First-principles data

We ran DFT (r2SCAN) on NiAl(BO3)(CO3) (space group R-3, No. 148) and found that its density is 3.97 g/cm^3, its signed distance to the hull of all other phases (positive above) is 45 meV/atom and its cohesive energy of the solid is 6.05 eV per atom.

When CaCo2 (space group Fd-3m, No. 227) is calculated with DFT (r2SCAN), the atomic volume is 16 Å^3/atom.

We ran DFT (r2SCAN) on calcium tungstate (space group Cmcm, No. 63) and found that its density is 4.79 g/cm^3, its signed distance to the hull of all other phases (positive above) is 77 meV/atom and its cohesive energy of the solid is 6.37 eV per atom. Experiment gives CaWO4 (scheelite, I41/a) a density of 6.01 g/cm³.

When iron tungstate (space group P-1, No. 2) is calculated with r²SCAN+U, the atomic volume is 13 Å^3/atom. Measurements on FeWO4 (P2/c) find a volume of 11.66 Å³/atom (diffraction).

We ran r²SCAN+rVV10 on C2Cl4F2 (space group C2/m) and found that its density is 2.24 g/cm^3, its signed distance to the hull of all other phases (positive above) is 45 meV/atom and its cohesive energy of the solid is 3.60 eV per atom.

When Fe5SiO8 (space group R3m, No. 160) (transition: Curie) is calculated with r²SCAN+U fit to orders, the mean-field Curie temperature from energy mapping is 822 K, the Weiss constant from a fit to ordered spin states is -460 K, the magnon bandwidth from energy mapping is 132 meV and the spin-wave stiffness constant from a fit to the energies of magnetic configurations is 247 meV Å².

When iron monophosphide (space group P4_2/mmc, No. 131) is calculated with DFT (PBE), the formation energy per atom is -0.2 eV per atom. As measured, FeP (Pnma) has a formation enthalpy of -28 kcal/mol (298 K).

We ran DFT (r2SCAN) on Cr2TaWO8 (space group Imm2, No. 44) and found that its formation energy per atom is -2.5 eV per atom.